Computed values

BeCu2GeS4 (Ama2); r2SCAN meta-GGA; E$_{form}$ -0.60 eV per atom
Pt$_{5}$Cu$_{2}$Al$_{7}$ (Cmmm), (001) biaxial strain, ε$_{∥}$ = -2.4%, ε$_{⊥}$ = 0; DFT (PBEsol) (remark: doubtful); strain energy E$_{s}$ 21.28 meV per atom
B2 CoGa (Pm$\bar{3}$m), under 5 GPa pressure; HSE06 hybrid DFT; calculated E$_{gap}$ 0.00 eV
WMo$_{3}$N$_{4}$ (C2/m), -1% [001] uniaxial strain; SevenNet-0 (machine-learned potential); strain energy E$_{s}$ 0.939 meV per atom; longitudinal stress in uniaxial tension (+) or compression (−) -2.948 GPa
NiAgCu$_{2}$In$_{2}$ (P3m1); rMS-RPBEl; E$_{form}$ 0.00 eV per atom
Fe$_{9}$CoPt$_{2}$ (C2/m); WC (remark: doubtful: it includes the strain energy of another functional's geometry); E$_{form}$ -0.04 eV per atom
Hf$_{3}$Sn (Cmcm); PET-MAD-S 1.6 (machine-learned potential) (remark: without LO-TO splitting); top zone-centre optical mode 169 cm-1
L10 NiPt (P4/mmm); DFT-LDA; density of electronic states g(E) within roughly 0.2 eV on either side of the Fermi level 1.751 states/eV per atom; Fermi velocity averaged over the Fermi surface 2.933 10⁵ m/s; spin polarization near E$_{F}$ -25.12 %; maximum local spin moment 0.494 μ_B [experiment: Ni0.5Pt0.5 (alloy, Fm-3m): ordered moment 0.28 μB (for Ni, magnetic diffuse neutron scattering)]